Simulation summary

Cd1 Pb1 S1 Se1 (112̄0) (R3m), 6.1 Å film | PET-OMAD-S (machine-learned potential) | surface energy: 0.36 J/m^2
Bi2In2As3Br3 (Cm), sheet, 1 layer | DFT (LDA) (remark: doubtful) | IP: 5.32 eV
SrCaSi (Pnma), (010) surface, 9.8 Å film | DFT-PBEsol | IP: 2.90 eV
Al4 As2 In1 P3 (010) (Cm), 8.0 Å film | DFT-PBE | surface energy: 0.71 J/m^2
Hg1 Pb1 Se1 Te1 (P6₃mc), nanosheet, 1 layer | HSEsol (remark: doubtful) | IP: 6.30 eV
rutile VO2 (P42/mnm), (100) surface, 4.6 Å film | DFT-PBE | surface energy: 0.59 J/m^2
antimony trisulfide (R3̄m), nanosheet, 1 layer | PBE+D3(BJ) | calculated energy band gap: 0.76 eV [measured: bulk Sb2S3 (Pnma): band gap = 1.7 eV (0 K)]
selenium (P3₁21) | PBE+D3(BJ) | cell length a: 4.068 angstrom | c-axis length: 5.130 angstrom [measured: a = 4.36 Å (hexagonal, 298 K)]
Fe1 Ni1 (101̄1) (R3̄m), 4.3 Å film | DFT-PBEsol | mean nearest-neighbor separation: 2.385 angstrom | geometric slab thickness excluding atomic radii: 3.367 angstrom | minimum interatomic distance: 2.383 angstrom
Y2Ni2SiTe (R3m), (11-20) surface, 4.3 Å film | DFT-PBE | work function φ: 2.95 eV
nickel diarsenide, (111)-cut slab, about 10 Å thick | revPBE | work function φ: 4.71 eV
Ge1 Li2 O5 Si1 (Cc) | DFT (LDA) | effective mass of electrons: 0.57 m_e
rock-salt lanthanum monotelluride (001) (Fm3̄m), 9.7 Å film | RPBE | work function φ: 2.67 eV
Al6 Co1 Ru3 (P3m1), neutral interstitial Co, 30-atom cell | DFT-PBE | average DOS within approximately ±0.4 eV of the Fermi level: 0.550 states/eV per atom
CoAl6 (Immm), (110) surface, 11.3 Å film | DFT-PBEsol | work function φ: 4.30 eV
rock-salt scandium monosulfide (110), 5.5 Å film | CHGNet 0.3.0 (machine-learned potential) | surface energy: 0.53 J/m^2
iron, (111)-cut slab, about 7 Å thick, with Co for the outermost Fe | DFT-PBEsol | mean nearest-neighbor separation: 2.330 angstrom | thickness t measured between outermost atomic centres: 6.138 angstrom | shortest interatomic distance between a substituted site and the remainder of the film: 2.262 angstrom
Bi1 S1 Sb3 Se1 Te4 (Cm) | SevenNet-l3i5+D3(BJ) (machine-learned potential) | formation enthalpy: -0.24 eV atom⁻¹
Mg1 O2 Zn1 (Cm) | DFT-PBE | cell length a: 11.87 angstrom | cell length b: 3.303 angstrom | c-axis length: 5.677 angstrom | density: 4.116 g cm⁻³ | mean nearest-neighbor separation: 1.989 angstrom | angle β between the conventional lattice vectors a and c: 118.1 degrees
MoO3 (P4/nmm) | SevenNet-0 (machine-learned potential) | cell volume per atom: 14.8 Å^3/atom [measured: MoO3 (Pnma): volume = 12.69 Å³/atom (diffraction)]
Ba1 Pb1 S1 Se1 (R3m), neutral interstitial Pb, 28-atom cell | HSE06@PBE | calculated ε(lowest unoccupied) − ε(highest occupied): 0.990 eV
Al4 Au1 Pd1 (112̄0) (R3̄m), 6.4 Å film | PW91 | work function φ: 4.54 eV
Ag1 Cr1 Te2 (P3̄m1) | DFT-HSE06 | maximum local spin moment: 3.545 μ_B
HfTiO4 (I-4m2) | DFT-PBEsol | formation enthalpy: -3.28 eV atom⁻¹ [measured: HfTiO4 (orthorhombic alpha-PbO2 type, disordered, Pbcn): formation enthalpy = -2034 kJ/mol (powder, 298 K, oxide-melt solution calorimetry with tabulated oxide enthalpies)]
Hg (P6/mmm) | DFT-PBEsol | cell length a: 5.245 angstrom | c-axis length: 3.065 angstrom
stishovite (silica) | PBE0@PBE | calculated widest band gap in the vicinity of the Fermi level: 7.911 eV | calculated ε(lowest unoccupied) − ε(highest occupied): 7.911 eV [measured: optical gap = 8.75 eV (single crystal, 290 K, optical absorption threshold)]
Pb2 S1 Se1 (R3̄m), P atom occupying a S lattice site, 1 in 7 | PET-OMat-S (machine-learned potential) | substitutional energy: 1.54 eV
B20 manganese monosilicide | DFT-r2SCAN | average DOS within approximately ±0.2 eV of the Fermi level: 0.440 states/eV per atom | spin polarization near the Fermi level: 6.93 % | maximum local spin moment: 2.046 μ_B [measured: ordered moment = 0.4 μB (cubic B20, for Mn, 0 K)]
AlScGaN3 (I4mm), Zn substituting for Ga, 1 in 5 | DFT-PBEsol | cell length a: 3.044 angstrom | c-axis length: 12.69 angstrom | mean dopant–neighbour distance over the 6 closest atoms: 2.199 angstrom | ΔV/V (per-atom volumes): 0.360 %
Bi1 In2 (112̄0) (P6̄m2), 5.4 Å film | DFT-PBEsol | average DOS within approximately ±0.2 eV of the Fermi level: 0.455 states/eV per atom
Hg3 Li1 (P6₃/mmc) | DFT-r2SCAN | average DOS within approximately ±0.2 eV of the Fermi level: 0.276 states/eV per atom
Mo1 Te4 W1 (P6̄m2), neutral antisite Mo on the Te sublattice (next to 3 W), 24-atom cell, from the pure elements | r2SCAN+rVV10 (remark: doubtful: it includes the strain energy of another functional's geometry) | formation energy: 4.19 eV